ordered Mg1.5Zn0.5In (P-62m) was studied in PET-MAD-S 1.6 (machine-learned potential), where its E_f equals -0.07 eV/atom.
Within DFT-LDA, a two-dimensional (2D) nanosheet of cobalt iodide (CoI2) (P-3m1) (1L nanosheet) is found to have a WF of 4.76 eV.
Within GGA-PBEsol, ordered Si1.5Ge0.5N2O (P1) is found to have an average distance from Si to its 4 nearest neighbors of 1.707 Å.
L10 PtPd (P4/mmm) (under -0.5% of biaxial strain in the (001) plane) was studied in DFT-LDA (remark: doubtful), where its N(E) within ~0.4 eV of E_F equals 1.493 states/eV per atom.
Within GGA-PBE, the (100) surface plane of Rb2PtS2 (Immm) (3.7-Å-thick slab) is found to have a surface energy per unit area of 0.49 J/m^2.
ordered LiTa0.5Nb0.5O3 (R3) was studied in GGA-PBE, where its bulk modulus B equals 113 GPa.
A two-dimensional (2D) nanosheet of indium monosulfide (InS) (P63/mmc) (number of layers: 3) was studied in DFT-LDA, where its theoretical direct band gap equals 1.020 eV. Experiment gives bulk InS (orthorhombic, Pnnm) a smallest direct gap of 2.58 eV (single crystal, 10 K, optical absorption).
Within GGA-PBEsol, a two-dimensional (2D) nanosheet of ordered MoSeTe0.5S0.5 is found to have a WF of 4.98 eV.